Computed values

* Nb₂MoS₆, nanosheet: SCAN near-Fermi-level density of states (DOS, window half-width ≈ 0.4 eV) 0.586 states/eV per atom
* Na₄MgSi₂Se₆ (C2, No. 5), neutral antisite Mg on the Na sublattice (site 3 of 4), calculated in a cell of 26 atoms: DFT (r2SCAN) mean outward displacement of first-shell atoms from the defect site -0.076 Å, largest host-atom relaxation distance 0.136 Å
* Ba₃In₂Sn₃ (Cmcm, No. 63): v2-sregTM near-Fermi-level density of states (DOS, window half-width ≈ 0.4 eV) 0.413 states/eV per atom
* SnGe (P-1), Al substituting for Sn (site 2 of 3), 1 in 12: hybrid DFT (HSE06) near-Fermi-level density of states (DOS, window half-width ≈ 0.4 eV) 0.165 states/eV per atom
* BiGaO₃ (Pmc2₁, No. 26), (010) facet, 17.6 Å thin film: DFT (LDA) E_vac − E_CBM 4.41 eV
* AgNCO (P21/m), Bi substituting for C, 1 in 8: rVV10 (remark: doubtful: the cell isn't fully relaxed) ΔE_sub 3.47 eV
* ordered Ga₀.₅Al₀.₅As₀.₅Sb₀.₅ (R3m, No. 160): r2SCAN+D4 ΔHf -0.33 eV per atom
* ordered Ni₅Al₀.₅Ga₀.₅As (I4/mmm, No. 139): PBEsol+DMFT long-time d-shell moment in the paramagnet (maximum over sites) 0.044 μB, maximum short-time (τ = 0) d-shell moment 0.994 μB, mass enhancement factor 1.355
* Ca2Ir4Ga3Sn (P-4m2), neutral Ga interstitial, 30-atom cell, from the pure elements: TM (remark: doubtful: it includes the strain energy of another functional's geometry) energy of formation 0.45 eV
* RhPt₃ (I4/mmm, No. 139), Au dopant on a Rh site, 1 out of 8: DFT (r2SCAN) lattice parameter a 3.914 Å, cell length c 7.838 Å, average distance from the dopant site to its 12 nearest neighbors 2.804 Å, lattice volume change on a per-atom basis 0.788 %
* AgIn₄Bi (Pm, No. 6): hybrid DFT (HSE06) near-Fermi-level density of states (DOS, window half-width ≈ 0.4 eV) 0.364 states/eV per atom
* Y2TeSe (P4mm): LDA+SOC near-Fermi-level density of states (DOS, window half-width ≈ 0.2 eV) 0.477 states/eV per atom, mean Fermi velocity ⟨vF⟩ 5.719 10⁵ m/s
* CaPdO₃ (Cmcm, No. 63), neutral antisite Pd on the Ca sublattice, 30-site supercell, all Δμ = 0 relative to the elemental phases: DFT (r2SCAN) energy of formation 6.99 eV
* ordered Cs₀.₅Na₀.₅CdSb (P3̄m1, No. 164), Ge dopant on a Sb site, 1 out of 8: DFT (r2SCAN) near-Fermi-level density of states (DOS, window half-width ≈ 0.4 eV) 0.277 states/eV per atom
* ordered MoSe₁.₅Te₀.₅ (P2/m, No. 10), nanosheet, 3-layer: HSE12s calculated minimum direct band gap 1.533 eV [experimental value: MoSe1.5Te0.5 (alloy, P63/mmc): optical gap 1.42 eV (1 layer, photoluminescence peak)]
* InGa3PAs3 (P1), (010) surface, 8.1 Å film: DFT (r2SCAN) E_vac − E_VBM 5.27 eV
* Ta4Mo, (100) film, about 11 Å thick ({210} on the underlying cubic axes), with Ni for the outermost Ta: DFT-PBEsol calculated electronic band gap 0.00 eV
* NaSr₂RuO₆ (P2₁/c, No. 14): OFR2 largest local magnetic moment (spin contribution) 0.635 μB
* Li₂H₆PtO₆ (P3̄, No. 147), nanosheet, 2-layer: HSE06+D3 E_vac − E_VBM 5.62 eV
* GaB₃N₄ (P4̄3m, No. 215): DFT-PBEsol mh* (harmonic average over directions) 0.683 m_e, GH 238.1 GPa, VRH Young's modulus 570.7 GPa, maximum zone-centre vibrational frequency of the computational cell 1015 cm-1, ΔE_mix vs. F4̄3m GaN and F4̄3m BN 332.2 meV per atom, isotropic Poisson ratio (VRH) 0.199
* Sb2Te3 (P-3m1), sheet, 1 layer: r2SCAN+D3(BJ) cleaving energy 0.31 J/m^2
* In₃SbTe₂ (IST) (P3̄m1, No. 164), (101̄0) facet, 14.9 Å thin film: DFT (r2SCAN) calculated electronic band gap 0.00 eV
* V₂Cr₂GaSe₈ (Imm2, No. 44): DFT-PBEsol near-Fermi-level density of states (DOS, window half-width ≈ 0.4 eV) 0.443 states/eV per atom, spin polarization near EF -35.26 %, largest local magnetic moment (spin contribution) 2.321 μB
* LaYSi₂ (Amm2, No. 38): DFT (LDA) ΔHf -0.81 eV per atom
* Sc₅Bi (Cmmm, No. 65), (010) facet, 13.9 Å thin film: WC (remark: doubtful: it includes the strain energy of another functional's geometry) surface energy 1.64 J/m^2
* Ni₅Cu (P6̄m2, No. 187), (112̄0) facet, 4.9 Å thin film: hybrid DFT (HSE06) (remark: doubtful: it includes the strain energy of another functional's geometry) surface energy 1.71 J/m^2
* MgLa2NbO6 (R-3), (11-20) surface, 11.4 Å film: DFT-PBEsol surface energy 0.95 J/m^2
* Hf₂TiSiC₄ (P3m1, No. 156), (112̄0) facet, 6.8 Å thin film: hybrid DFT (HSE06) surface energy 1.67 J/m^2
* BaVS2O8 (R-3): DFT (r2SCAN) calculated largest eigenvalue gap in the neighborhood of the Fermi level 2.993 eV, calculated occupied-unoccupied gap 2.993 eV
* Nb₃Au (Pm3̄n, No. 223): DFT (LDA) (remark: doubtful: it includes the strain energy of another functional's geometry) ΔHf -0.12 eV per atom
* ZrNb₂CN₂ (P3̄m1, No. 164), (101̄0) facet, 8.2 Å thin film: optB88-vdW near-Fermi-level density of states (DOS, window half-width ≈ 0.2 eV) 0.385 states/eV per atom
* HfTa₃C₄ (I4/mmm, No. 139), neutral C-site vacancy (next to 1 Hf and 5 Ta), calculated in a cell of 32 atoms: DFT-PBEsol near-Fermi-level density of states (DOS, window half-width ≈ 0.4 eV) 0.310 states/eV per atom